crystal	symmetry	experiment	functional	remark	volume per atom [Å3/atom]
IrCu₇	#47	-	PET-MAD-S 1.6 (machine-learned potential)	-	11.9
Zn₃S₂Se	#36	-	DFT (PBEsol)	-	20.2
Co3PtCu5	Fmm2	-	EAM (force field)	-	11.6
TiMn₂O₆	#162	-	MACE-MPA-0 (machine-learned potential)	not the ground state	10.0
RuCo2Ni2Al5	Cm	-	DFT (PBEsol)	doubtful: it relaxed to a cell whose proportions differ from the given one's by over 8%	11.9
KAu₂AsO₄	#121	-	r2SCAN meta-GGA	-	15.4
LaFe₂PN	#63	-	HSE06 hybrid DFT	-	13.1
FeOsAl4	Pmc21	-	r2SCAN meta-GGA	-	13.6
LaH2F	P63mc	-	HSE06 hybrid DFT	-	12.6
YGa₂AlN₄	#25	-	r2SCAN meta-GGA	-	12.6
MgHg₂Zn₂Te₅	#119	-	DFT (PBEsol)	-	31.6
AsNF₂	#36	-	r²SCAN+D3(BJ)	-	14.9
CaMg₅InGa	#15	-	HSE06 hybrid DFT	-	23.9
SnO2	I41/amd	SnO2 (P42/mnm): volume = 11.92 Å³/atom (diffraction)	DFT (PBEsol)	-	28.8
rock-salt indium monoselenide	#225	-	r2SCAN meta-GGA	-	25.2
SrMgSn	Pnma	volume = 29.35 Å³/atom (diffraction)	DFT (PBEsol)	-	28.7
MgCd2Se3	P-3m1	-	DFT (PBEsol)	-	21.7
Mg₃Ta₂TiOs₆	#65	-	r2SCAN meta-GGA	-	15.2
Ru12AlGa2	I4/m	-	DFT (PBEsol)	-	13.5
CsKTl₂Se₄	#97	-	r2SCAN meta-GGA	-	32.5
Al₅P₄As	#8	-	HSE06 hybrid DFT	-	21.0
InAlAs2	P3m1	-	DFT (PBEsol)	-	25.4
HfTa3C2As2	P3m1	-	DFT (PBEsol)	-	14.2
BaMgGe	#62	BaMgGe (P4/nmm): volume = 28.42 Å³/atom (diffraction)	HSE06 hybrid DFT	-	28.3
Ti₅ReMo₂	#25	-	r²SCAN+SOC	-	16.1
Rh6NiPt	Cmmm	-	r2SCAN meta-GGA	-	13.6
CrFe₃Co₄	#42	-	MEAM (force field)	-	11.5
Nb₃V₃C₄	#38	-	HSE06 hybrid DFT	-	10.6
Ta3NbCo12	Im-3m	-	DFT (PBEsol)	-	11.5
TiNb₂Co₄Ge₄	#44	-	MACE-MPA-0 (machine-learned potential)	-	14.0
In₂Al₃GaSe₆	#8	-	PET-OMAD-S+D3(BJ) (machine-learned potential)	-	24.4
Na₃LaCl₆	#148	-	r2SCAN meta-GGA	-	28.3